Computed values

crystal & symmetry & theory & volume per atom [Å³ per atom] & observed \\
\hline
Ra$_{2}$YBiO$_{6}$ & #12 & LDA & 15.8 & - \\
KZn2BSe3Cl2 & #155 & PBEsol & 26.0 & - \\
SrGa$_{2}$Po$_{4}$ & #97 & PET-MAD-S 1.6 (machine-learned potential) & 35.6 & - \\
Ru3As2 & P-3m1 & PBEsol & 15.0 & - \\
WNb$_{3}$C$_{3}$ & #160 & HSE06 & 11.9 & - \\
Hf$_{2}$Ta$_{2}$CN$_{3}$ & #99 & BLYP & 11.8 & - \\
ScLi2RbP2 & P-3m1 & AM05 & 20.6 & - \\
Sc$_{2}$RhZn & #123 & r2SCAN+rVV10 & 17.3 & - \\
Ba$_{2}$CaS$_{3}$ & #164 & PBEsol & 28.4 & - \\
Mg$_{4}$GeS$_{5}$ & #79 & WC & 18.3 & - \\
SrLaKSSe$_{2}$ & #63 & r2SCAN & 61.2 & - \\
Tl$_{2}$H$_{2}$TeSe & #2 & SevenNet-l3i5+D3(BJ) (machine-learned potential) & 27.1 & - \\
KZnAs & #129 & r2SCAN & 24.2 & KZnAs (P63/mmc): volume 26.43 Å³/atom (diffraction) \\
Ge$_{3}$SbGaTe$_{6}$ & #160 & vdW-DF3-opt1 & 27.8 & - \\
TiAg2BeS4 & I-42m & HSE06 & 20.3 & - \\
niobium(V) oxide (Nb$_{2}$O$_{5}$) & #59 & PBEsol & 13.9 & Nb2O5 (C2/c): volume 11.91 Å³/atom (diffraction) \\